compound  symmetry  case  method  volume [Å³ per atom]  experiment
intermetallic SrCaAu$_{2}$Zn  Imm2  -1% [001] uniaxial strain  DFT (PBEsol)  23.6  -
barium cadmium aluminum oxide (Ba$_{2}$CdAl$_{2}$O$_{6}$)  C2/m  -  BEEF-vdW  16.5  -
B4AsSb3  I-42m  -  PBEsol+D3  16.9  -
copper indium scandium oxide (Cu$_{2}$InScO$_{4}$)  P2/m  -  r2SCAN meta-GGA  13.2  -
AlIn$_{3}$P$_{3}$Sb  Pm  -2.4% [100] uniaxial strain  r2SCAN meta-GGA  26.2  -
MgTiZn  P4/nmm  -  DFT (PBEsol)  17.2  -
SrMgInZn  R3m  -  WC  26.6  -
KNO2  Cm  -  DFT (PBEsol)  18.3  volume 18.41 Å³/atom (diffraction)
Ta$_{6}$BSi$_{2}$  P$\bar{6}$2m  -  DFT (PBEsol)  15.1  -
scandium rhodium boride (ScRh$_{3}$B$_{2}$)  P6/mmm  -  optB88-vdW  12.8  -
CaMg2PdPt  Cmcm  -  DFT (PBEsol)  20.3  -
indium aluminum nitride (InAlN$_{2}$)  P3m1  P = 2.5 GPa  DFT (PBEsol)  12.7  -
scheelite-type LaAsO$_{4}$  -  -  r2SCAN meta-GGA  13.3  -
RuB  P-6m2  +3.6% biaxial strain in the (11-20) plane  optB88-vdW  10.8  -
intermetallic AuAl  Pm$\bar{3}$m  -  MS2  15.9  -
lead cadmium tin telluride (PbCdSn$_{2}$Te$_{4}$)  P2/m  -  LAK  34.5  -
intermetallic Mn$_{5}$Fe  P$\bar{6}$2m  -  PET-OMat-S (machine-learned potential)  10.7  -
MgAg$_{2}$SiSe$_{4}$  I$\bar{4}$2m  +3% [001] uniaxial strain  r2SCAN meta-GGA  25.3  -
calcium magnesium tin germanide (Ca$_{4}$Mg$_{4}$Sn$_{3}$Ge)  I4mm  -  r2SCAN meta-GGA  26.5  -
GaAsSSe3  P1  -  PET-OMat-S+D3(BJ) (machine-learned potential)  24.8  -
Be$_{2}$ZnSSe$_{2}$  Cmc2$_{1}$  -  vdW-DF3-opt2  17.8  -
intermetallic CaNi$_{3}$Al$_{2}$  P6/mmm  P = 8 GPa  r2SCAN meta-GGA  14.0  -
intermetallic ZnSnBi$_{2}$  I$\bar{4}$2d  -  r2SCAN meta-GGA  34.7  -
MoSiB4  P6/mmm  -  r2SCAN meta-GGA  8.9  -